Calculated properties

## Ca3MoO6(11-20) surface in R-3
band alignment (HSE06, as a correction to r2SCAN+rVV10) results
remark: from the mean of two faces 0.7 eV apart; about 0.6 eV less on a face of like energy
barrier height min(Φ_e, Φ_h) from CdTe at the HSE06 level: 0.44 eV
hole barrier height Φ_h from CdTe (HSE06, most stable facet): 0.44 eV

## IrSi7O16 in C2
r²SCAN results
remark: the magnetic order is undecided
net magnetic moment μ: 0.12 μ_B/atom

## Ca2NiWO6(111) surface in P21/c
r2SCAN+U results
surface energy per unit area: 1.23 J/m2

## HfP2O6F2 in P-3m1
r2SCAN+rVV10 results
atomic volume: 13.3 Å3/atom

## Ba2SrSeO6(331) surface in Fm-3m
r²SCAN results
surface energy per unit area: 1.00 J/m2

## Cd24Zn7TiO32 in Cm
r²SCAN results
ΔH_f: -1.36 eV per atom

## NaCrSi2O6 in C2/c
HSE06 results
atomic volume: 10.5 Å3/atom
experimental value: volume = 10.46 Å³/atom (diffraction)

## InSbSe in Pnma
r2SCAN+rVV10, averaged at 300 K, over all directions results
mean hole effective mass m_h*: 0.59 m₀

## In in Fm-3m, (111) surface
r2SCAN+rVV10 results
work function: 3.96 eV
experimental value: In (I4/mmm): work function = 4.09 eV (polycrystal, photoelectric effect)

## LaAsS in Pnma
r2SCAN+rVV10 results
modulus of rigidity (G): 46 GPa
Young's modulus E: 115 GPa

## CrNi5 in Cmmm
r2SCAN+rVV10 results
volumetric mass density: 8.92 g/cm³
decomposition energy ΔE_d (compound minus competing phases): 28 meV/atom
atomization energy per atom: 4.69 eV per atom
DOS(E_F): 0.96 per eV per atom

## bismuthinite (Bi2S3) in Pnma
an optimally tuned hybrid with spin-orbit coupling results
computed bandgap energy: 1.41 eV
experimental value: band gap = 1.3 eV (orthorhombic)

## YWN2 in P-1, point defect V_W^0
r2SCAN+rVV10 results
vacancy-induced change in total magnetic moment: 0.00 μ_B

## Rh4Ge5 in P-4c2
r2SCAN+rVV10 results
ΔH_f: -0.50 eV per atom

## ordered RhIn0.2Ga0.8(001) surface in P4/mmm
r²SCAN results
surface energy per unit area: 1.34 J/m2

## ordered Mg0.8Zn0.2Se in Cmc21
the study of doping limits (r2SCAN+rVV10, against HSE06's band edges) results
Fermi-level limit for hole doping, measured upward from the top of the valence band: 0.16 eV
n-type doping limit below the conduction band minimum: 0.06 eV

## Ca5Sn2As6 in Pbam
r²SCAN results
ΔH_f: -1.04 eV per atom

## Ag2Ga2Se3S in C2, Bi on Se's site
the study of a defect (r2SCAN, along one configuration coordinate) results
defect luminescence FWHM at room temperature: 0.28 eV
defect electron-phonon coupling strength (Huang-Rhys S): 15.5

## BaLaPd2Sb2 in P-3m1
PBEsol results
modulus of rigidity (G): 28 GPa
Young's modulus E: 74 GPa

## Sr4Ti3O10 in I4/mmm, Rh on Ti's site
the study of a defect (r2SCAN, against HSE06's band edges) results
ΔE_f of the defect at midgap under optimal growth conditions for its formation: -0.24 eV

## Sr2Mn(PO4)(P2O7) in P21/c, neutral Mn vacancy, Mn-rich
r2SCAN+U results
defect formation energy: 8.54 eV

## Ge3Te4 in P212121
HSE06 results
computed bandgap energy: 0.30 eV

## SrCaMgTeO6 in Pc
r²SCAN results
ΔH_f: -2.54 eV per atom

## Nb2Si in I4/mcm
r2SCAN+rVV10 results
ΔH_f: -0.64 eV per atom

## Mn2VO5 in C2/c
r2SCAN+U results
ΔH_f: -2.20 eV per atom

## Zn2Sn2As3N in C2
r2SCAN+rVV10 results
ΔH_f: -0.14 eV per atom

## AgAs2 in C2/c
r²SCAN results
atomic volume: 21.8 Å3/atom

## Mo2GaC MAX phase
LDA results
bulk modulus: 219 GPa

## Fe7Co2 in P-3m1, (0001) surface
r²SCAN results
surface energy per unit area: 2.83 J/m2

## TlHf5N4 in R-3m
r²SCAN results
net magnetic moment μ: 0.00 μ_B/atom

## tetragonal ZrO2, point defect Be_i
r2SCAN, against HSE06's band edges results
ionization energy of the deepest defect level, measured from the nearer band edge: 0.41 eV

## MgCdSn2As4 in I-4, temperature: 300, carriers: holes, doping: 19
r²SCAN results
thermoelectric power factor (PF) anisotropy ratio, best/worst axis, with hole doping optimized for the best axis (AMSET, T = 300 K): 1.1
maximum p-type thermoelectric figure of merit at room temperature (assumed κ_L): 0.47
deformation potential E_def of the valence band: 1.5 eV
high-frequency dielectric constant used as input to AMSET: 11.5